Simulation summary

crystal; symmetry; case; functional; calculated lowest direct band-gap energy E_dir [eV]; lab value
LiCdPO4; Pnma; -0.75% uniaxial strain along [100]; PBEsol; 3.337; -
tetragonal Hf3SnO8; P-4m2; -; SCAN; 3.261; -
rhombohedral ordered Mg0.5Zn0.5O; R-3m; (0001) biaxial strain, ε∥ = -1.5%, ε⊥ = 0; PBE+D3(BJ); 3.141; Mg0.5Zn0.5O (alloy, P63mc): band gap = 4.5 eV (film)
orthorhombic Ga2Al2P3As; Amm2; -; HSE06@PBE; 2.166; -
monoclinic LuScGa6N8; C2/m; -; HSEsol; 1.302; -
monoclinic ZrBr4; P2/c; -; HSE06@PBE; 4.187; -
tetragonal Cs2PbSnBr6; P4/mmm; at the lattice parameters of Cs2PbSnI6; HSE06@PBE; 2.320; -
rhombohedral ordered Sn0.2Si0.8C; R3m; biaxial ε∥ = +2.4%, (10-10) plane; GFN1-xTB (tight binding); 2.554; -
tetragonal BaMn2Bi2; I4/mmm; biaxial ε∥ = +1.2%, (100) plane; r²SCAN; 0.546; -
tetragonal BZrN2Cl; I-4m2; -; GW (G0W0 from PBE); 4.118; -
In2GaP3; Imm2; -; PBEsol; 0.807; -
trigonal ordered Cd0.25Zn0.75S; P3m1; at the lattice parameters of MgZn3S4; HSE06@PBE; 2.785; Cd0.25Zn0.75S (alloy, P63mc): band gap = 3.2 eV (film, optical absorption)
monoclinic Ge2SiN4; Cc; biaxial ε∥ = -1.5%, (001) plane; PBEsol; 2.740; -
CO2; C2/c; -; PBEsol; 7.146; -
Sc3AlN4; Cmmm; +1.6% biaxial strain in the (001) plane, other dimensions held; RPBE; 0.420; -
monoclinic Ge5Si7; Cm; -; HSE06@PBE; 1.528; -